| Compound | Symmetry | Case | experiment | Method | Remark | Result |
|---|---|---|---|---|---|---|
| CaCo2Si2 | I4/mmm | +3% [110] uniaxial strain, lateral dimensions fixed | - | PBEsol | without LO-TO splitting | highest zone-center phonon 386 cm⁻¹ |
| Y2SiTe | I4_1/amd | - | - | MACE-MPA-0 (machine-learned potential) | - | bulk modulus 58 GPa |
| NaCu2PSe2S2 | Fmm2 | - | - | PBEsol | - | calculated band gap 1.19 eV |
| wurtzite BP | P63mc | -3.6% uniaxial strain along [0001] | unstrained BP (zinc blende, F-43m): highest zone-centre phonon = 794 cm⁻¹ (300 K, Raman scattering) | r²SCAN | without LO-TO splitting | highest zone-center phonon 862 cm⁻¹ |
| ScRhAu2 | P4/mmm | uniaxial strain ∥ [110]: +1.5% | - | r²SCAN | - | volume 16.6 Å³ per atom |
| BaAg2Sn3 | P6/mmm | - | - | PBEsol | - | elastic constant C44 12.31 GPa; Drude plasma energy (mean over directions) 6.582 eV; Drude plasma energy (in the basal plane) 6.672 eV; Drude plasma energy (along c) 6.398 eV; resistivity times mean free path, ρλ (mean over directions) 12.29 10⁻¹⁶ Ω m²; resistivity times mean free path, ρλ (in the basal plane) 11.92 10⁻¹⁶ Ω m² |
| Ta2Nb2Ru | I4/mmm | - | - | r²SCAN | - | volume 17.0 Å³ per atom |
| NaAgF6 | R-3 | +1% uniaxial strain along [1-100] | - | GW (G₀W₀@HSE06) | - | calculated smallest direct gap 6.098 eV |
| SnSi3O8 | P2/m | - | - | PET-OMat-S (machine-learned potential) | - | mean lattice thermal conductivity at 300 K 23.83 W/(m K); mean lattice thermal conductivity at 300 K with a single isotope of each element 24.47 W/(m K) |
| Sr5MgS6 | C2/m | - | - | PBEsol | - | lowest optical phonon at the zone centre (negative if imaginary) 96.41 cm⁻¹ |
| Ta2Co | I4/mcm | (110) plane strained biaxially by +2%, remaining dimensions unchanged | - | r²SCAN | doubtful: the average over energy may be far from the value at the Fermi level itself, and can even change the other way | density of states within about 0.2 eV of the Fermi level 0.911 states/eV per atom |
| AlGaNP | P1 | - | - | LDA | - | volume 14.9 Å³ per atom |
| CsYRuH6 | F-43m | - | - | MACE-MPA-0 (machine-learned potential) | without LO-TO splitting | highest zone-center phonon 1740 cm⁻¹ |
| BaLa | Cmmm | - | - | PBEsol | - | lowest optical phonon at the zone centre (negative if imaginary) -34.07 cm⁻¹ |
| SnGeN2 | P6_3/mmc | - | - | PET-OMat-S (machine-learned potential) | - | volume 14.1 Å³ per atom |
| LaH2Br | R-3m | at 3 GPa | - | HISS | - | calculated band gap 3.64 eV |
| Sr5CaAg4Zn2 | C2/m | at 8 GPa | - | AM05 | - | density of states within about 0.4 eV of the Fermi level 0.676 states/eV per atom |
| Nb3Au2 | I4/mmm | -1.2% biaxial strain in the (001) plane | unstrained Nb3Au2 (I4/mmm): volume = 17.34 Å³/atom (diffraction) | PBEsol | - | volume 17.1 Å³ per atom |
| RbK2LaCl6 | R3 | - | - | r²SCAN | - | volume 36.1 Å³ per atom |
| HfZr2TiO8 | P-42m | - | - | RS-DDH | - | calculated band gap 5.42 eV |
| Nb2ZnC | P63/mmc | +1% biaxial strain in the (10-10) plane | - | PBEsol | without LO-TO splitting | highest zone-center phonon 673 cm⁻¹ |
| SrAu2Cd | R-3m | - | - | PBEsol | - | calculated band gap 0.00 eV |
| CsAgO2 | C2/c | - | - | PBEsol | - | shear modulus (Hill average) 9.52 GPa; Young's modulus (Hill average) 25.47 GPa; Poisson's ratio (Hill average) 0.338; longitudinal speed of sound in a polycrystal 2.870 km/s; transverse speed of sound in a polycrystal 1.419 km/s |
| BaAgAl3 | I4mm | - | - | PBEsol | - | resistivity times mean free path, ρλ (along c) 20.89 10⁻¹⁶ Ω m²; Poisson's ratio (Hill average) 0.258; longitudinal speed of sound in a polycrystal 4.722 km/s; transverse speed of sound in a polycrystal 2.698 km/s; elastic Debye temperature 315.0 K |
| Ga3Al2AsSb4 | R3m | uniaxial strain ∥ [0001]: -0.8% | - | PBEsol | without LO-TO splitting | highest zone-center phonon 329 cm⁻¹ |
| KMgCuS2 | P2/c | +4.5% shear strain between [001] and [010] | - | PBEsol | without LO-TO splitting | highest zone-center phonon 420 cm⁻¹ |
| CoPtGe | F-43m | at the lattice parameters of RhPtGe | - | r²SCAN | - | lowest optical phonon at the zone centre (negative if imaginary) 151.2 cm⁻¹ |
| MgZrIrAl | F-43m | at the lattice parameters of MgZrIrIn | - | CAM-B3LYP | - | calculated smallest direct gap 4.171 eV |
| Mg3CdHgSeTe4 | Cm | - | - | PBEsol | - | formation energy -0.63 eV per atom |
| SrTeO4 | P2/c | - | - | HSE06+BSE | - | binding energy of the lowest direct exciton 1.008 eV |
| Al3PAs2 | Imm2 | - | - | PBEsol | - | volume 22.1 Å³ per atom |
| Ti4S5Te3 | P3m1 | uniaxial strain ∥ [11-20]: +2.4% | - | r²SCAN+D3(BJ) | - | lattice constant a 3.528 Å; lattice constant c 24.77 Å; density 4.503 g/cm³; mean distance to the nearest neighbour 2.524 Å; shortest distance from Te to its first shell of neighbours 2.718 Å; longest distance from Te to its first shell of neighbours 2.793 Å |